According to DFT-r2SCAN, CNNbTa (space group C2/m, monoclinic) has an E_f of -1.0 eV per atom.
At the DFT-PBEsol level, Ca3Cl2Cu2O4 (space group I4/mmm, tetragonal) (+2% biaxial strain parallel to (100)) shows a volume per atom of 14 Å3/atom.
At the DFT-r2SCAN level, Co2PtSiGe (space group Amm2) (at 2 GPa) shows a density of electronic states g(E) within roughly 0.4 eV on either side of the Fermi level of 0.459 states/eV per atom and a largest on-site spin moment of 1.419 μB.
According to OFR2, NaUO4 (space group R-3m) has a volume per atom of 13 Å3/atom. Experiment gives NaUO4 (R-3m) a volume of 13.28 Å³/atom (diffraction).
According to mTASK, SScSe (space group P-1, triclinic) has a CBM effective mass of 0.38 m_e.
According to PET-MAD-S 1.6 (machine-learned potential), RhIn2 (space group Fm-3m) has an E_f of -0.4 eV per atom.
At the GLLB-SC level, Ga4AlInN6 (gallium aluminum indium nitride) (space group Cmmm, orthorhombic) (-1.6% strain applied along the [001] axis) shows a calculated lowest direct band-gap energy E_dir of 2.232 eV.
According to r2SCAN+rVV10, scandium dioxide (ScO2) (space group Fm-3m, cubic) has a volume per atom of 11 Å3/atom.